According to RPBE, Cu has an electronic DOS in a window of about ±0.2 eV centered on the Fermi energy of 0.304 states/eV per atom and an average band velocity magnitude at EF of 10.89 10⁵ m/s.
According to LDA, a two-dimensional crystal of HfTaSe₄ in C2/m, #12 (number of layers: 1) has a cleavage energy of 0.3 J/m2.
At the PBE+D3 level, CaMg₂Sb₂ (10-11) in P-3m1, #164 (d_slab = 14.2 Å) shows a calculated minimum direct energy gap of 1.067 eV.
According to PBE+D3(BJ), a thin film exposing the (110) face of LiZnP (approximately 14 Å thick, with Cu on the outermost Li sites) has an ionization potential (IP) of 4.8 eV.
According to r²SCAN, ordered Mg₀.₅Zn₀.₅O (010) in Cm, #8 (d_slab = 4.9 Å) has an ionization potential (IP) of 5.8 eV.
According to GGA-PBEsol, Ga2Al3PAs4 in I-4m2 has a lattice parameter along the a axis of 3.988 angstrom, a unit cell dimension c of 28.07 angstrom, a mass density of 4.100 g cm⁻³, an avg. NN distance rNN of 2.433 angstrom and a shortest interatomic distance d_min of 2.394 angstrom.
At the LDA level, Bi substituting for Ge (next to 3 Se and 3 Te) in Ge3SSeTe in Cm (under -1.5% of biaxial strain in the (11-20) plane, 1 in 12) (remark: doubtful: it includes the strain energy of another functional's geometry) shows an energy of substitution of 0.6 eV.
According to PBEsol0, GaAl₂N₃ in P3m1, #156 has a calculated largest spacing between adjacent energy levels near the Fermi level of 4.940 eV and a calculated energy separation between the highest filled and lowest empty states of 4.940 eV. In the lab, GaAl2N3 (alloy, P63mc) shows a band gap of 4.87 eV (film, optical transmittance and reflectance).